First-principles data

Ba3ZnP2O in P4/mmm, P = 4.5 GPa by HLE17 (remark: doubtful) -> me* 0.75 m0
aluminum tin telluride (Al2SnTe) in I-42d by GGA-PBEsol (remark: doubtful) -> me* 0.17 m0
Ba2Cl3Br in P-3m1 by GLLB-SC -> me* 0.48 m0
Fr2NiH4 in I4/mmm by r²SCAN+rVV10 -> me* 0.48 m0
YbH4P2 in I41/amd by HSE -> me* 0.49 m0
yttrium niobium oxide (Y3NbO7) in Pnma by DFT-LDA (remark: doubtful) -> me* 2.03 m0
BaSCl in C2/m by GGA-PBEsol -> me* 0.83 m0
calcium indium strontium chloride (CaIn2SrCl6) in R3 by DFT-LDA -> me* 0.78 m0
C32H34N2O2S2 in P-1, P = 1.5 GPa by DFT-LDA (remark: doubtful) -> me* 1.60 m0
Bi2Si3O9 in P6_3/m, (10-10) in-plane biaxial strain of -1.5% by GGA-PBEsol -> me* 0.89 m0
C20H10N2 in P-1, P = 4 GPa by rVV10 (remark: doubtful: the cell isn't fully relaxed) -> me* 2.10 m0
CsScH2P2O8 in P21/c, +4.5% uniaxial strain along [100] by vdW-DF-C09 (remark: doubtful: the result may have an error that comes from the set-up or the analysis) -> me* 2.99 m0
zirconium titanium oxide (ZrTi3O8) in Pm, [010] axis strained uniaxially by -1.2% by r²SCAN (remark: doubtful) -> me* 4.64 m0
KTlAu2I4 in I222, -2.4% biaxial strain in the (010) plane by r²SCAN (remark: doubtful) -> me* 1.00 m0
strontium lead selenide (Sr4PbSe5) in I4/mmm by TASK -> me* 0.23 m0
C18H12N4 in P-1, (001) in-plane biaxial strain of +3% by non-SCC DFTB+LJ (tight binding) (remark: doubtful) -> me* 6.49 m0
ScNbO4 (scandium niobate) in Cmmm, [100] axis strained uniaxially by -1.6% by GGA-PBEsol -> me* 0.85 m0
CdZn5SSe5 in P3m1, -2.4% strain along [11-20], no Poisson relaxation by r²SCAN -> me* 0.14 m0
Li2MnSnS4 in Pc by r²SCAN -> me* 0.88 m0
iridium yttrium fluoride (IrYF6) in R-3 by r²SCAN (remark: doubtful: it relaxed to a cell whose proportions differ from the given one's by over 8%) -> me* 1.64 m0
CGa4Cl6O in R3m, P = 1 GPa by HSE06+D3 (remark: doubtful) -> me* 0.99 m0
hexagonal diamond Si in P63/mmc, +2.25% shear strain between [11-20] and [0001] by DFT-LDA (remark: doubtful: the gap is so narrow that the bands may be inverted) -> me* 0.27 m0; vs measured: unstrained Si (Fd-3m): electron mass 0.191 mₑ (the transverse mass)
CsSnSbBr6 in P312 by GGA-PBEsol -> me* 0.64 m0
CdI2-type nickel dioxide, [0001] axis strained uniaxially by +1.5% by LAK -> me* 0.90 m0
Cd3ZnTe4 in R3m by AM05 -> me* 0.07 m0
strontium tin titanium oxide (SrSnTi2O6) in R3, at the lattice parameters of SrSnHf2O6 by v2-sregTM (remark: doubtful) -> me* 3.84 m0
rubidium yttrium indium iodide (RbYIn2I6) in R3 by r²SCAN (remark: doubtful) -> me* 1.82 m0
C22H18N4O6S2 in P2_1/c, +1.5% strain along [100], no Poisson relaxation by DFT-LDA (remark: doubtful) -> me* 5.28 m0
C38H40Cl6N6O2S2 in P-1 by AM05 (remark: doubtful) -> me* 1.13 m0
Hf4N2O5 in I4cm by AM05 -> me* 0.83 m0
CO2-III in Cmce, at 4 GPa by DFT-LDA -> me* 1.15 m0
rubidium aluminum sulfide (RbAlS2) in C2/c by DFT-LDA (remark: doubtful) -> me* 0.30 m0